First-principles data

rSCAN predicts that trigonal PbSi5 in P3m1 (remark: doubtful: it includes the strain energy of another functional's geometry) has an energy of formation of 0.26 eV per atom.
PBE predicts that hexagonal O4RuW in P-6m2 (remark: doubtful: it includes the strain energy of another functional's geometry) has an energy of formation of -1.12 eV per atom.
Experimentally, NaFeO2 (phase not stated) has a formation enthalpy of -706.1 kJ/mol (298.15 K). LDA gives NaFeO2 in P41212 (remark: doubtful: it includes the strain energy of another functional's geometry) an energy of formation of -1.64 eV per atom.
r2SCAN predicts that trigonal GeInSb3Te7 in P3m1 (remark: doubtful: it includes the strain energy of another functional's geometry) has an energy of formation of -0.16 eV per atom.
LDA predicts that monoclinic C3Nb4Ta2 in Cm has an energy of formation of -0.57 eV per atom.
PBEsol gives RhCo in R-3m an energy of formation of 0.09 eV per atom.
LDA gives orthorhombic In2N5Sc2Y in Imm2 an energy of formation of -1.35 eV per atom.
SevenNet-0 (machine-learned potential) gives hexagonal CInNbTi in P6_3mc an energy of formation of -0.62 eV per atom.
PBE+U predicts that orthorhombic GeMgNiO4 in Imma has an energy of formation of -2.19 eV per atom.
Measurements on SiC (cubic, beta, F-43m) find a formation enthalpy of -65.3 kJ/mol (298.15 K). MACE-MPA-0 (machine-learned potential) gives rock-salt SiC in Fm-3m an energy of formation of 0.49 eV per atom.
rev-vdW-DF2 predicts that rhombohedral GaSeTeTl in R3m (remark: doubtful: it includes the strain energy of another functional's geometry) has an energy of formation of -0.19 eV per atom.
PBE gives orthorhombic Co2MnPt in Pmm2 an energy of formation of -0.05 eV per atom.
r2SCAN+rVV10 gives MgGeSe2 in P4mm (remark: doubtful: it includes the strain energy of another functional's geometry) an energy of formation of -0.44 eV per atom.
Experimentally, MnSi (P213) has a formation enthalpy of -58.62 kJ/mol, or -0.30375 eV/atom. PBEsol predicts that MnSi in F-43m (remark: doubtful: it includes the strain energy of another functional's geometry) has an energy of formation of 0.88 eV per atom.
r2SCAN gives CoBi in P63/mmc an energy of formation of 0.35 eV per atom.
LDA predicts that tetragonal Hf3Se8Sn in P-4 (remark: doubtful: it relaxed to a cell whose proportions differ from the given one's by over 8%) has an energy of formation of -0.73 eV per atom.
PBEsol gives tetragonal CaO6Pb2Sr in P4/mmm (remark: doubtful: it includes the strain energy of another functional's geometry) an energy of formation of -1.54 eV per atom.
LDA predicts that monoclinic C2HfTa in Cm (remark: doubtful: it includes the strain energy of another functional's geometry) has an energy of formation of -0.87 eV per atom.
PBE gives rhombohedral Co13Fe4Nd2 in R3m an energy of formation of -0.06 eV per atom.
PBE+D3(BJ) gives rhombohedral AsCd2I in R3m an energy of formation of -0.28 eV per atom.
PET-OMat-S (machine-learned potential) gives cubic GePb7 in P-43m an energy of formation of 0.29 eV per atom.
LDA predicts that monoclinic Co3MoNbRu3 in Pm (remark: doubtful: it includes the strain energy of another functional's geometry) has an energy of formation of -0.10 eV per atom.
vdW-DF-cx gives tetragonal BaCa2O9Sn3 in P4/mmm (remark: doubtful: it includes the strain energy of another functional's geometry) an energy of formation of -2.25 eV per atom.
As measured, InN (P63mc) has a formation enthalpy of -17 kJ/mol (298 K, Barin thermochemical tables). PBE+D3 predicts that zinc-blende indium(III) nitride (remark: doubtful: it includes the strain energy of another functional's geometry) has an energy of formation of 0.06 eV per atom.
rev-vdW-DF2 gives trigonal MoSSe3Sn in P3m1 (remark: doubtful: it includes the strain energy of another functional's geometry) an energy of formation of -0.28 eV per atom.
LDA predicts that KMgHBr2 in Pmmm has an energy of formation of -1.49 eV per atom.
PBE predicts that stannite CNTS has an energy of formation of -0.32 eV per atom.
MACE-MPA-0 (machine-learned potential) gives tetragonal Fe2NiRu in P4/mmm an energy of formation of 0.12 eV per atom.
PBE gives orthorhombic NaSSbTe in Pmm2 an energy of formation of -0.43 eV per atom.
PBE+SOC gives monoclinic ordered AlAs0.625Sb0.375 in Cm (remark: doubtful: it includes the strain energy of another functional's geometry) an energy of formation of -0.33 eV per atom.
rev-vdW-DF2 gives monoclinic ordered HfS1.5Se0.5 in Cm (remark: doubtful: it includes the strain energy of another functional's geometry) an energy of formation of -1.50 eV per atom.
WC predicts that cubic Mn2PdPt in F-43m (remark: not the ground state; doubtful: it includes the strain energy of another functional's geometry) has an energy of formation of -0.01 eV per atom.